First-principles data

Formula; Symmetry; Case; lab value; Functional; Remark; Result
neodymium scandium oxide (NdScO₃); Pnma; -; -; LAK; -; "isotropic shear modulus 87.5 GPa; isotropic Young's modulus 224 GPa; isotropic Poisson's ratio 0.280; elastic constant C11 283 GPa; elastic constant C12 113 GPa; elastic constant C13 124 GPa"
RbCoF3; Pm-3m; on the r2SCAN structure; electronic permittivity 2.18 (infrared reflectivity fit); PBEsol+U; on the structure from r²SCAN; electronic permittivity 2.68